{"formula": "zinc-blende GaAs", "sg": "F-43m", "case": "temperature: 300, bands: hse06, carriers: electrons, doping: 19", "xc": "phonons at Γ and the response to a field (r2SCAN)", "static permittivity, as AMSET was given it": 13.6, "polar phonon's effective energy [meV]": 36}
{"formula": "CaCuICl2", "sg": "P-3m1", "xc": "r2SCAN+rVV10", "energy of formation [eV per atom]": -1.74}
{"formula": "KLiHfTe3", "sg": "Cmcm", "xc": "r2SCAN", "static permittivity": 41.9}
{"formula": "YPO4", "sg": "Cmcm", "xc": "r2SCAN", "density [g/cm³]": 4.21, "energy above competing phases [meV/atom]": 25, "cohesive energy [eV/atom]": 6.42, "measured": "YPO4 (xenotime, I41/amd): density 4.25 g/cm³"}
{"formula": "SnP2S6", "sg": "R3", "xc": "HSE06, on the structure from r2SCAN+rVV10", "electronic permittivity in HSE06": 5.81, "measured": "electronic permittivity 6.645 (single crystal, in the basal plane, constant term A)"}
{"formula": "CsWO2F3", "sg": "Ima2", "xc": "r2SCAN", "net moment [μB per atom]": 0.00}
{"formula": "LiIrBe2", "sg": "Fm-3m", "xc": "linear response in PBEsol", "electron-phonon coupling λ": 0.48}
{"formula": "Na2Au2Sn", "sg": "R-3m", "xc": "PBEsol", "volume [Å³ per atom]": 20.1}
{"formula": "KLi5Se3", "sg": "Imm2", "xc": "r2SCAN+rVV10", "remark": "without LO-TO splitting", "top optical phonon [cm⁻¹]": 527}
{"formula": "LaBr", "sg": "P-6m2", "xc": "r2SCAN+rVV10", "net moment [μB per atom]": 0.00}
{"formula": "SrInON", "sg": "R3m", "xc": "r2SCAN", "energy of formation [eV per atom]": -1.32}
{"formula": "ThAs", "sg": "Fm-3m", "xc": "r2SCAN", "energy of formation [eV per atom]": -1.60}
{"formula": "PbTe", "sg": "P63/mmc", "case": "temperature: 600, bands: hse06, doping: 20", "xc": "Boltzmann transport at a constant relaxation time (r2SCAN's bands fitted to HSE06's, with spin-orbit coupling)", "Seebeck coefficient with 10²⁰ holes per cm³ at 600 K from the bands alone [μV/K]": 171, "conductivity mass with 10²⁰ holes per cm³ at 600 K [mₑ]": 0.30, "complexity factor with 10²⁰ holes per cm³ at 600 K": 4.3, "peak power factor with holes at 600 K for 10 fs [μW/(cm K²)]": 45.5, "peak power factor with holes at 600 K for 10 fs along the best axis [μW/(cm K²)]": 93.4, "ratio of the best axis's peak power factor with holes at 600 K to the worst axis's at that doping": 3.9}
{"formula": "CaPdH", "sg": "Pmma", "xc": "r2SCAN", "energy of formation [eV per atom]": -0.61}
{"formula": "cubic BaCl2", "sg": "Fm-3m", "xc": "DD-r2SCANH with spin-orbit coupling", "excess of the least direct gap over the band gap by DD-r2SCANH [eV]": 0.05}
{"formula": "Sr6Si2NH", "sg": "R-3", "xc": "r2SCAN", "density-of-states mass of the electrons [mₑ]": 0.58, "electron mass in the lightest direction [mₑ]": 0.34, "electron mass in the heaviest direction [mₑ]": 0.35, "electrons' distance to the next band at their edge [eV]": 0.00, "density-of-states mass of the holes [mₑ]": 0.78, "hole mass in the lightest direction [mₑ]": 0.38}
{"formula": "ordered BaTa0.5Nb0.5O3", "sg": "Fm-3m", "xc": "r2SCAN", "density [g/cm³]": 7.77, "energy above competing phases [meV/atom]": 18, "cohesive energy [eV/atom]": 6.69, "states at Fermi level [per eV per atom]": 0.29}
{"formula": "Na3YF6", "sg": "P2_1", "xc": "r2SCAN", "net moment [μB per atom]": 0.00}
{"formula": "TiSiO4", "sg": "Cmmm", "xc": "HSE06", "calculated least direct gap [eV]": 2.67}
{"formula": "TlP2N3F2", "sg": "P321", "xc": "HSE06", "calculated least direct gap [eV]": 5.72}
{"formula": "Na2PtCl6", "sg": "P21/c", "xc": "HSE06", "calculated least direct gap [eV]": 3.32}
{"formula": "CaAgAs", "sg": "P-62m", "xc": "r2SCAN", "net moment [μB per atom]": 0.00}
{"formula": "AgPt2Se3", "sg": "P-3m1", "xc": "r2SCAN+rVV10", "density-of-states mass of the electrons [mₑ]": 0.69, "electron mass in the lightest direction [mₑ]": 0.15, "electron mass in the heaviest direction [mₑ]": 0.38, "electrons' distance to the next band at their edge [eV]": 1.65, "density-of-states mass of the holes [mₑ]": 4.32, "hole mass in the lightest direction [mₑ]": 0.78}
{"formula": "LaIr2Ge2", "sg": "P4/nmm", "case": "element: Ge", "xc": "r2SCAN, harmonic", "lowest optical phonon at Γ (negative if imaginary) by r2SCAN [cm⁻¹]": 61, "highest phonon at Γ without the LO shift by r2SCAN [cm⁻¹]": 262, "lowest phonon among the waves that double the cell (negative if imaginary) by r2SCAN [cm⁻¹]": 37, "most imaginary phonon (negative, or 0 if there is none) by r2SCAN [cm⁻¹]": 0, "top of the phonon spectrum by r2SCAN [cm⁻¹]": 262, "mean phonon frequency by r2SCAN [cm⁻¹]": 143}